Calculated properties

rhombohedral N4 Nb1 Ti2 Zr1 (space group R3m); TPSS; average DOS within approximately ±0.2 eV of the Fermi level: 0.438 states/eV per atom
orthorhombic Cu3 Ni1 Pt3 Sn1 (space group Amm2); r2SCAN; atomic volume: 14.0 Å^3/atom
orthorhombic Cs3 H4 Na1 Pd2 (space group Amm2); r2SCAN; lowest Γ-point phonon frequency excluding acoustic modes (imaginary reported as negative): -122.1 cm-1
trigonal Ba1 Co4 O8 Sr1 (space group P-3); PBEsol; magnetization M: 0.00 Bohr magnetons per atom
orthorhombic Ni1 P3 Si2 (space group Imm2), under uniaxial strain of +1.5% in the [001] direction; r2SCAN; unit-cell parameter a: 3.486 Å; b: 11.02 Å; cell parameter along the c axis: 5.365 Å; theoretical density: 3.348 g/cm^3; average nearest-neighbor distance: 2.213 Å; shortest Si nearest-neighbour distance: 2.253 Å [expt.: Ni1 P3 Si2 (Imm2): a = 3.505, b = 11.071, c = 5.307 Å (X-ray diffraction, on the paper's own axes)]
tetragonal Hf1 Sc2 Zn3 (space group P4/mmm); PBEsol; lowest Γ-point phonon frequency excluding acoustic modes (imaginary reported as negative): 87.50 cm-1
orthorhombic Br1 I1 (space group Cmcm), (001) biaxial strain, ε = -2%; HSE06+D3; maximum first-shell bond length around bromine: 2.713 Å; out-of-plane strain normal to (001): 1.353 %
CoNi4Al5 (space group P3m1); MACE-MPA-0 (machine-learned potential); C44: 58.31 GPa; Poisson's ratio (Voigt–Reuss–Hill average): 0.322; polycrystalline longitudinal elastic wave velocity vl: 6.250 km/s; aggregate shear-wave velocity VS: 3.202 km/s; Debye characteristic temperature from elastic data: 456.0 K
tetragonal Co5 Mo1 Rh1 Ta1 (space group P4/mmm); r2SCAN; atomic volume: 11.9 Å^3/atom
tetragonal In5 La1 Mn1 (space group P4/mmm); rMS-RPBEl (remark: doubtful: it includes the strain energy of another functional's geometry); formation enthalpy: -0.29 eV atom⁻¹
monoclinic Pb4 S1 Se3 (space group C2/m); MACE-MPA-0 (machine-learned potential); lowest Γ-point phonon frequency excluding acoustic modes (imaginary reported as negative): 31.79 cm-1
C4H8N2OS (space group P21/c), at 2 GPa; HSE06+D3(BJ); lowest Γ-point phonon frequency excluding acoustic modes (imaginary reported as negative): 56.74 cm-1
monoclinic Ag3 Ga2 La1 O6 (space group C2/m), under uniaxial strain of -1% in the [100] direction; r²SCANh+SOC; calculated smallest valence-to-conduction band gap at the same k-point: 2.143 eV
W2CrTe4Se2 (space group P3m1), spins alternating (10-10) planes; rev-vdW-DF2; atomic volume: 23.2 Å^3/atom
rhombohedral Ge4 Ni2 Pt1 (space group R-3m); LDA; average DOS within approximately ±0.2 eV of the Fermi level: 0.329 states/eV per atom
cubic Ba1 Si2 (space group P4332), pressure: 1.5 GPa; HSE03; calculated smallest valence-to-conduction band gap at the same k-point: 0.239 eV [expt.: Ba1 Si2 (Pnma): smallest direct gap = 1.39 eV (film, 500 nm, 295 K, direct absorption edge from photocurrent spectrum)]